Calculated properties

Task: estimate the HSE12s result for ZrZn2Ga (space group P4/mmm).
Answer: theoretical band gap 0.00 eV

Task: estimate the HISS+SOC result for Pt2B (space group P6_3/mmc) ((0001) biaxial strain, ε_∥ = +2.25%, ε_⊥ = 0).
Answer: theoretical band gap 0.00 eV

Task: estimate the optB86b-vdW result for HgAuBi2As2 (space group Pm).
Answer: theoretical band gap 0.00 eV

Task: estimate the HSE06+D3(BJ) result for TiAs2O6H2 (space group P-3) (on the lattice of TiAs2O6F2).
Answer: theoretical band gap 4.95 eV

Task: estimate the HSE06 result for Ba2ZrPdO6 (space group Fm-3m).
Answer: theoretical band gap 2.68 eV

Task: estimate the HSE06 result for Mg3N2 (trimagnesium dinitride) (space group R-3c) (under uniaxial strain of -0.5% in the [0001] direction).
Answer: theoretical band gap 2.33 eV
In experiments on unstrained Mg3N2 (anti-bixbyite, Ia-3), the band gap is 2.8 eV.

Task: estimate the PBEsol result for elpasolite Cs2KScCl6 (space group Fm-3m).
Answer: theoretical band gap 4.08 eV

Task: estimate the r2SCAN result for GaAl4N2As3 (space group R3m) ((0001)-plane biaxial strain: -0.75%).
Answer: theoretical band gap 0.00 eV

Task: estimate the HISS+SOC result for HfGe (space group P6_3/mmc).
Answer: theoretical band gap 0.00 eV
When HfGe (Pnma) is measured, the band gap is 0 eV (metallic, no gap).

Q: What does HSE06 give for TiPdAs (space group P-62m)?
A: The theoretical band gap is 0.00 eV.

Task: estimate the r²SCAN+SOC result for MgAu3In2 (space group P-3m1) (constrained to the MgRh3In2 lattice).
Answer: theoretical band gap 0.00 eV

Task: estimate the HSE06 result for NiGa2Al6 (space group P-62m).
Answer: theoretical band gap 0.00 eV

Task: estimate the HSE06 result for GaAl3P2Sb2 (space group P-4m2) (ε = +2% along [001], all other strain components zero).
Answer: theoretical band gap 1.47 eV

Task: estimate the DD-RSH-CAM+SOC result for Zn2PCl2 (space group C2/m).
Answer: theoretical band gap 3.69 eV

Task: estimate the HSE06 result for BiTeF (space group P63mc) (-2% biaxial strain in the (0001) plane).
Answer: theoretical band gap 2.16 eV

Q: What does r²SCAN0 give for K2Cu2SeS (space group C2/m)?
A: The theoretical band gap is 2.35 eV.

Task: estimate the r2SCAN result for Sn2Ge4SeTe5 (space group P3m1).
Answer: theoretical band gap 0.53 eV

Task: estimate the HSE06 result for ScTaO4 (scandium orthotantalate) (space group Cmc2_1).
Answer: theoretical band gap 5.14 eV

Task: estimate the B3LYP result for ordered CdS0.8Se0.2 (space group R3m) (under 8 GPa).
Answer: theoretical band gap 2.12 eV

Task: estimate the HSE06 result for Ti4Ru3Al (space group Pmmm).
Answer: theoretical band gap 0.00 eV

Q: What does r²SCAN+rVV10 give for Pd5In (space group P-62m) (constrained to the Ag5In lattice)?
A: The theoretical band gap is 0.00 eV.

Task: estimate the WC result for RbNbS2 (space group P-6m2) (constrained to the KNbS2 lattice).
Answer: theoretical band gap 0.74 eV

Q: What does HSE06 give for CaYZn2Ge2 (space group P-3m1) (on the lattice of CaYCu2Ge2)?
A: The theoretical band gap is 0.00 eV.

Task: estimate the BEEF-vdW result for GaAl2B2P5 (space group Imm2) (constrained to the GaAl2B2As5 lattice).
Answer: theoretical band gap 0.93 eV